BiMgO3 (R-3, rhombohedral), -1% biaxial strain in the (10-10) plane by MACE-MPA-0 (machine-learned potential) (remark: without LO-TO splitting) => top zone-centre optical mode 576 cm-1
CCr3 (Immm, orthorhombic) by HSEsol (remark: without LO-TO splitting) => top zone-centre optical mode 759 cm-1
CV2 (P-3m1, trigonal) by MACE-MPA-0 (machine-learned potential) (remark: without LO-TO splitting) => top zone-centre optical mode 558 cm-1
L12 NbRu3 by DFT (LDA) (remark: without LO-TO splitting) => top zone-centre optical mode 214 cm-1
BiO4Y (C2/c, monoclinic) by DFT-PBEsol (remark: without LO-TO splitting) => top zone-centre optical mode 615 cm-1
delta-AuSn (P63/mmc, hexagonal) by PET-MAD-S 1.6 (machine-learned potential) (remark: without LO-TO splitting) => top zone-centre optical mode 160 cm-1
ordered Ga0.2In0.8As (Cm, monoclinic) by DFT-r2SCAN (remark: without LO-TO splitting) => top zone-centre optical mode 244 cm-1; vs experimental value: Ga0.2In0.8As (alloy, F-43m): highest zone-centre phonon = 250 cm⁻¹ (far-infrared reflectivity)
Au2V3 (I4/mmm, tetragonal) by DFT-HSE06 (remark: without LO-TO splitting) => top zone-centre optical mode 326 cm-1
LuTiAl6 (P4/mmm) by DFT-PBEsol (remark: without LO-TO splitting) => top zone-centre optical mode 330 cm-1
O12PY6 (R-3, rhombohedral) by DFT-PBEsol (remark: without LO-TO splitting) => top zone-centre optical mode 654 cm-1
AuI2Tl (C2/m, monoclinic) by DFT-r2SCAN (remark: without LO-TO splitting) => top zone-centre optical mode 197 cm-1
ordered Sr0.5Ba0.5Al (Amm2, orthorhombic) by DFT-HSE06 (remark: without LO-TO splitting) => top zone-centre optical mode 294 cm-1
Mg2SSe4Zn3 (R3m, rhombohedral), -0.8% biaxial strain in the (10-10) plane by DFT-HSE06 (remark: without LO-TO splitting) => top zone-centre optical mode 341 cm-1
B4Ni (R-3m, rhombohedral), -1% biaxial strain in the (0001) plane by DFT-r2SCAN (remark: without LO-TO splitting) => top zone-centre optical mode 972 cm-1
LiPbRhTi (F-43m, cubic), +0.5% uniaxial strain along [001] by DFT-r2SCAN (remark: without LO-TO splitting) => top zone-centre optical mode 380 cm-1
ordered ZnS0.5Te0.5 (P3m1, trigonal), +1.2% biaxial strain in the (11-20) plane by PET-OMat-S (machine-learned potential) (remark: without LO-TO splitting) => top zone-centre optical mode 301 cm-1
delafossite AgInO2, +2% uniaxial strain along [11-20], other dimensions held by MACE-MPA-0 (machine-learned potential) (remark: without LO-TO splitting) => top zone-centre optical mode 509 cm-1; vs experimental value: unstrained AgInO2 (3-layer polytype, R-3m): highest zone-centre phonon = 614 cm⁻¹ (powder, Raman)
GeSbTe3 (R-3, rhombohedral) by r2SCAN+D3(BJ) (remark: without LO-TO splitting) => top zone-centre optical mode 290 cm-1
WMoRhCu (Pmmm), on the lattice of WMoRhPt by DFT-r2SCAN (remark: without LO-TO splitting) => top zone-centre optical mode 205 cm-1
F2OSe (P1, triclinic), at 1 GPa by DFT (LDA) (remark: without LO-TO splitting) => top zone-centre optical mode 853 cm-1
AuHfPt2 (I4/mmm, tetragonal), -0.5% biaxial strain in the (001) plane by PET-MAD-S 1.6 (machine-learned potential) (remark: without LO-TO splitting) => top zone-centre optical mode 144 cm-1
Ga2N4SiSr (I-42m, tetragonal) by PET-MAD-S 1.6 (machine-learned potential) (remark: without LO-TO splitting) => top zone-centre optical mode 825 cm-1
CsKWO2F4 (Cm), -1.5% biaxial strain in the (001) plane by DFT-PBEsol (remark: without LO-TO splitting) => top zone-centre optical mode 857 cm-1
Hf3InN (Pm-3m, cubic) by DFT-PBEsol (remark: without LO-TO splitting) => top zone-centre optical mode 498 cm-1